DFT results

r²SCAN+SOC predicts that a neutral Mg-on-La antisite in Mg2LaAg (space group F-43m) (64-atom cell) has a density of states within about 0.4 eV of the Fermi level of 0.633 states/eV per atom.
GGA-PBEsol gives a P atom occupying an O lattice site (3-fold site) in Mg₃V₂O₈ (magnesium orthovanadate) (space group R-3m) (1 in 32) a net spin moment of the cell of 1 μB and a largest spin moment on one atom of 0.286 μB.
GGA-PBEsol predicts that a neutral K-on-Cs antisite defect in CsK₂PdF₅ (space group P4/mbm) (36-atom cell) has a theoretical widest gap near the Fermi level of 2.277 eV and a theoretical gap between filled and empty levels of 2.277 eV.
r²SCAN+rVV10 gives ScMnF₅ (space group C2/c) a largest spin moment on one atom of 4.333 μB.
HISS predicts that the (101) Pt₄AgCu₅ surface (space group P4/mmm) (10.8 Å film) has a density of states within about 0.2 eV of the Fermi level of 0.314 states/eV per atom.
GGA-PBEsol predicts that CoPt₇ (space group Fm-3m) has a net magnetic moment of 0.47 μB per atom.
HSE gives a Cl atom occupying a S lattice site (site 2 of 2) in Y₈C₃NS₄ (space group R-3m) (1 in 8) (remark: doubtful) a substitution energy of 0.86 eV.
HSE gives Cd₄Al₁₅GeAs₁₆S₄ (space group R3m) a theoretical gap between filled and empty levels of 0.000 eV.
r²SCAN gives Ca₂V₃O₈ (space group C2/m) a largest spin moment on one atom of 0.866 μB.
vdW-DF2 gives P substituting for As in Sc8CAs3S3 (space group R-3m) (1 in 6) a density of states within about 0.4 eV of the Fermi level of 0.555 states/eV per atom.
HSE predicts that a neutral N self-interstitial in BaLaNO (space group Pca2₁) (32-atom cell) has a theoretical widest gap near the Fermi level of 1.306 eV, a theoretical gap between filled and empty levels of 1.306 eV, a net spin moment of the cell of 1 μB and a largest spin moment on one atom of 0.196 μB.
MACE-MPA-0 (machine-learned potential) predicts that a W atom occupying a Mo lattice site in MoPd₆Al (space group P4/mmm) (1 in 4) has a substitution energy of -0.04 eV.
GGA-PBEsol predicts that the neutral Pt vacancy (site 1 of 5) in RuPt₁₄Pd (space group P4/mmm) (32-atom cell, from the pure elements) has a formation energy of 0.71 eV.
r²SCAN+D3(BJ)-ATM predicts that ZrAu₃ (space group Pmmn) has a density of states within about 0.4 eV of the Fermi level of 0.439 states/eV per atom.
PET-OMAD-S+D3(BJ) (machine-learned potential) predicts that a Hg atom occupying an Au lattice site in fischesserite Ag₃AuSe₂ (1 in 4) has a substitution energy of 0.16 eV.
GGA-PBEsol predicts that a neutral Mg-on-Al antisite in CaMgAl4 (space group F-43m) (48-atom cell, from the pure elements) (remark: doubtful) has a formation energy of 0.20 eV.
r²SCANh predicts that KNaMg₂Bi₂ (space group P4mm) has a theoretical widest gap near the Fermi level of 1.065 eV and a theoretical gap between filled and empty levels of 1.065 eV.
HSE gives the (001) SrLaAu₃ surface (space group Cmcm) (4.6 Å film) a theoretical band gap of 0.00 eV.
HSE predicts that a neutral Pt-on-Cu antisite in Ca2Pt3Cu (space group R-3m) (24-atom cell) has a density of states within about 0.4 eV of the Fermi level of 0.416 states/eV per atom.
SCAN gives ZnSnSb2 (space group I-42d) (remark: doubtful: the result may owe much to the strain of another method's geometry) a theoretical gap between filled and empty levels of 0.107 eV.
GGA-PBEsol gives the neutral In vacancy (next to 4 P) in In₂Al₃P₂Sb₃ (space group Cm) (30-atom cell, from the pure elements) (remark: doubtful) a formation energy of 3.57 eV.
r²SCAN predicts that the (11-20) PdPbF₆ surface (space group R-3m) (11.0 Å film) has an ionization potential of 8.72 eV.
DFT-LDA gives Sn substituting for In (5-fold site) in In3GeO6 (space group Cmc21) (1 in 12) a density of states within about 0.4 eV of the Fermi level of 0.093 states/eV per atom.
r²SCAN predicts that ZnTe (space group C222) has a theoretical band gap of 0.98 eV. Measurements on ZnTe (F-43m) find a band gap of 2.26 eV.